Calculated properties

| formula | method | volume [Å³/atom] | lab value |
|---|---|---|---|
| mohite (Cu2SnS3) | r²SCAN | 20.0 | volume 20.11 Å³/atom (diffraction) |